Calculated properties

r²SCAN gives indium aluminum nitride (InAlN<sub>2</sub>) in P3m1 a calculated widest gap near the Fermi level of 1.381 eV and a calculated gap between filled and empty levels of 1.381 eV. Measurements on Al0.5In0.5N (alloy, wurtzite, P63mc) find an optical gap of 2.56 eV (film, sputtered on sapphire, degenerate n-type 10^20-10^21 cm-3, Burstein-Moss shifted). GGA-PBEsol predicts that the (010) surface of TaWO4 in Cmmm (10.6 Å film) has a mean distance to the nearest neighbour of 1.967 Å, a distance between the film's outermost nuclei of 9.971 Å and a shortest distance between two atoms of 1.877 Å. GGA-PBEsol gives antimony at the carbon position in FeCSe<sub>3</sub> in R-3c (1 in 6) a substitution energy of -1.02 eV. r²SCAN gives β-tin nitride(0001) (5.2 Å film) an ionization potential of 5.82 eV. When Sn3N4 (Fd-3m) is measured, the ionisation energy is 5.9 eV (film). r²SCAN gives the neutral manganese vacancy in manganese aluminate spinel (28-atom cell) a mean outward shift of the defect site's first shell of neighbours of 0.070 Å and a largest shift of a host atom of 0.164 Å. WC predicts that the (101) surface of Zr2Rh in I4/mcm (4.2 Å film) has a density of states within about 0.2 eV of the Fermi level of 1.223 states/eV per atom. GGA-PBEsol predicts that nitrogen at the carbon position in Ge<sub>7</sub>C in P-43m (1 in 4) has a density of states within about 0.4 eV of the Fermi level of 0.160 states/eV per atom. PET-OMAD-S (machine-learned potential) gives hafnium molybdenum nitride (HfMoN<sub>2</sub>) in P-6m2 an elastic constant C44 of 131.5 GPa, a Poisson's ratio (Hill average) of 0.308, a longitudinal speed of sound in a polycrystal of 6.153 km/s, a transverse speed of sound in a polycrystal of 3.239 km/s and an elastic Debye temperature of 492.0 K. DFT-LDA predicts that a 2D slab of Sn<sub>3</sub>GeO<sub>4</sub> (remark: doubtful) has an ionization potential of 5.65 eV. MACE-MPA-0 (machine-learned potential) gives the Pt-Cu-Sn compound PtCuSn<sub>2</sub> in P-3m1 a lowest optical phonon at the zone centre (negative if imaginary) of 87.75 cm⁻¹. GGA-PBEsol predicts that In<sub>2</sub>PSb in P3m1 has a formation energy of -0.09 eV/atom. WC predicts that BaFe<sub>2</sub>PAs(100) in I4mm (5.8 Å film) (remark: doubtful) has a calculated band gap of 0.00 eV. DFT-LDA predicts that W<sub>2</sub>B (ditungsten boride) in I4/mcm has a density of states within about 0.4 eV of the Fermi level of 0.547 states/eV per atom. GGA-PBEsol gives Br substituting for Se (next to 1 Mg and 3 Zn) in MgZnSe2 in P3m1 (under -0.8% of biaxial strain in the (0001) plane, 1 in 18) a lattice constant a of 4.053 Å, a lattice constant c of 6.799 Å, a mean distance from the doped site to its 4 nearest neighbours of 2.691 Å and a change in volume per atom of 0.698 %. GGA-PBE gives a sheet of VPt2Se6 in C2/m (2 layers) a magnetic moment of 0.11 μB/atom. GGA-PBE predicts that the neutral aluminum vacancy (next to 4 P) in Al<sub>2</sub>PAs in R3m (32-atom cell) (remark: doubtful: the cell, or its vacuum, may be too small for this result) has a calculated widest gap near the Fermi level of 1.057 eV and a calculated gap between filled and empty levels of 0.000 eV. PET-OMAD-S (machine-learned potential) predicts that hafnium zirconium nitride (HfZrN<sub>2</sub>) in C2/m has a shear modulus (Hill average) of 142.4 GPa, a Young's modulus (Hill average) of 359.9 GPa, a Poisson's ratio (Hill average) of 0.263, a longitudinal speed of sound in a polycrystal of 6.443 km/s, a transverse speed of sound in a polycrystal of 3.652 km/s and an elastic Debye temperature of 534.5 K. WC gives NaLi<sub>5</sub>Cl<sub>4</sub>Br<sub>2</sub> in C2/m (remark: doubtful: it includes the strain energy of another functional's geometry) a formation energy of -1.79 eV/atom. GGA-PBE predicts that VMn in Pm-3m has a calculated band gap of 0.00 eV. DFT-LDA gives a 2D slab of Sn<sub>2</sub>SiGeSe<sub>8</sub> an ionization potential of 5.97 eV. r2SCAN+D3(BJ) predicts that a 2D slab of hexagonal gallium(II) sulfide (2 layers) has an ionization potential of 6.22 eV. In experiments on GaS (P63/mmc), the ionisation energy is 6.5 eV. DFT-LDA predicts that calcium tin telluride (Ca<sub>3</sub>SnTe<sub>4</sub>) in Pm-3m (remark: doubtful) has an energy of mixing from SnTe and CaTe in the Fm-3m structure of 19.88 meV/atom. PBE+D3(BJ) predicts that a 2D slab of Cu<sub>2</sub>WS<sub>2</sub>Se<sub>2</sub> in Fmm2 (2 layers) has a hole mass (harmonic mean over directions) of 0.595 m_e. GGA-PBE predicts that fcc gold has a lattice constant a of 4.158 Å, a density of 18.20 g/cm³, a mean distance to the nearest neighbour of 2.940 Å and a mean distance from Au to its 12 nearest neighbours of 2.940 Å. Experiment gives it a = 4.078 Å (fcc) and a density of 19.3 g/cm³ (pure).